Simulation summary

cadmium metastannate (CdSnO3) (C2/m, no. 12); LDA (remark: doubtful: it includes the strain energy of another functional's geometry); E_form: -1.61 eV atom⁻¹
tin monosulfide (SnS) (Pnma, no. 62), -2.4% biaxial strain in the (010) plane, other dimensions held; HSE06 (remark: doubtful: the k-points may have missed a band edge, or a crossing of bands); calculated bandgap energy: 0.93 eV; vs lab value: unstrained SnS (orthorhombic, Pnma): band gap = 1.1 eV (approximate)
cadmium telluride (CdTe); PET-MAD-S 1.6+D3(BJ) (machine-learned potential); volume: 34.5 Å³ per atom; vs lab value: volume = 34.01 Å³/atom (diffraction)
CaCo3Pt4O12 (calcium cobalt platinum oxide) (Im-3, no. 204); PBE+U; volume: 11.1 Å³ per atom
L12 Pt3Ag (Pm-3m), +0.5% biaxial strain in the (110) plane; LDA (remark: doubtful); average Fermi velocity: 4.117 10⁵ m/s
Au2SrSnO4 (gold strontium tin oxide) (P-3m1, no. 164), +2.4% biaxial strain in the (10-10) plane; PBEsol (remark: doubtful: the average over energy may be far from the value at the Fermi level itself, and can even change the other way); electronic density of states near the Fermi level (within about 0.2 eV): 0.708 states/eV per atom
tungsten (W); LDA; a: 3.136 Å; volumetric mass density: 19.80 g/cm3; mean nearest-neighbour (NN) spacing: 2.716 Å; vs lab value: a = 3.158 Å (bcc, 298 K), density = 19.25 g/cm³ (bcc, 293 K, X-ray diffraction)
CoPtNi2Si4 (cobalt platinum nickel silicide) (Pm, no. 6); LDA; electronic density of states near the Fermi level (within about 0.2 eV): 0.266 states/eV per atom
RbCuScN2 (rubidium copper scandium nitride) (P-4m2, no. 115); LDA; E_form: -0.69 eV atom⁻¹
TaSnTe4 (tantalum tin telluride), 2D sheet, +1% biaxial strain in its plane; PBEsol (remark: doubtful); electronic density of states near the Fermi level (within about 0.2 eV): 0.302 states/eV per atom
half-Heusler TaFeSb (F-43m, no. 216); WC; lowest optical phonon frequency at Γ (imaginary shown as negative): 183.2 cm^-1
Rb2Bi2Fe2O7 (rubidium bismuth iron oxide) (P-3m1, no. 164); PBE+U; magnetic moment: 0.00 μ_B/atom
WSiAs (P4/nmm, no. 129), on the lattice of NbSiAs; LDA; electronic density of states near the Fermi level (within about 0.2 eV): 0.517 states/eV per atom
LaScSi (lanthanum scandium silicide) (I4/mmm, no. 139); PBE; E_form: -0.62 eV atom⁻¹
TiMoSe2Te2 (P-6m2, no. 187); PBE+rVV10L; E_form: -0.57 eV atom⁻¹
Ga6P4SbAs (Pm, no. 6); PBEsol; E_form: -0.30 eV atom⁻¹